formula  space group  case  functional  remark  volume [Å³/atom]  experiment
Cu2PN2Br  P-6m2  -  SevenNet-l3i5 (machine-learned potential)  doubtful: it relaxed to a cell whose proportions differ from the given one's by over 8%  11.7  -
Hg4S2SeTe  P1  P1 order with 50% unlike pairs  PBEsol  -  28.5  -
tetragonal niobium arsenide  I41md  -  SevenNet-0 (machine-learned potential)  -  18.0  volume 17.39 Å³/atom (diffraction)
L10 FeNi  P4/mmm  -1% uniaxial strain along [110]  EAM (force field)  -  10.3  unstrained FeNi (P4/mmm): volume 11.49 Å³/atom (diffraction)
tetragonal ordered Ga0.5Al0.5P  P-4m2  -  PET-MAD-S 1.6 (machine-learned potential)  -  20.4  -
tetragonal intermetallic RuIn3  P42/mnm  -  SevenNet-l3i5 (machine-learned potential)  -  23.2  -
rock-salt BaTe  Fm-3m  -  RPBE  -  46.3  volume 42.62 Å³/atom (diffraction)
tetragonal MgTaOs2C4 (magnesium tantalum osmium carbide)  P4mm  -  PBE  -  12.0  -
Cu3Au-type AuAg3  -  -  revPBE+D3(BJ)  -  16.4  -
Y4PdGe8  Pmm2  at 5 GPa  PBEsol  -  19.0  -
V2CSi  R-3m  -  PBEsol  -  11.2  -
cubic NaW2O4 (sodium tungsten oxide)  Fd-3m  3 GPa  PBEsol  -  11.6  -
rhombohedral ordered Mg0.4Zn0.6O  R3m  under biaxial strain of -0.75% in the (11-20) plane  rigid-ion Morse (force field)  -  11.7  -
monoclinic ScGa3O6 (scandium gallium oxide)  Cm  under biaxial strain of +1.6% in the (001) plane  GFN1-xTB (tight binding)  -  10.6  -
TaW  Cmmm  -  EAM (force field)  -  16.8  -
Al2GaNAs2  Immm  at 2 GPa  SevenNet-0 (machine-learned potential)  -  14.8  -
MgO  Fm-3m  -  r2SCAN+D3(BJ)  -  9.1  volume 9.31 Å³/atom (296 K, diffraction)
cubic Pb4C3Ge  P-43m  -0.75% uniaxial deformation along [110]  PET-MAD-S 1.6 (machine-learned potential)  -  21.8  -
monoclinic HfPtS2Se2  Pm  -  SevenNet-0+D3(BJ) (machine-learned potential)  -  20.4  -
SnSi3O8  C2/m  -  PBE  -  9.1  -
RbAuC2N2  R-3  +1.6% biaxial strain in the (0001) plane  revPBE  -  29.9  unstrained RbAuC2N2 (C2/c): volume 22.07 Å³/atom (diffraction)
rhombohedral ordered Cd0.5Zn0.5Se  R3m  -  LDA  -  24.8  -
tetragonal chromium monoboride  -  -  PBE  -  8.3  CrB (Cmcm): volume 8.55 Å³/atom (diffraction)
orthorhombic TiSi2O6  C222  under biaxial strain of +2% in the (001) plane  rigid-ion Morse (force field)  -  15.7  -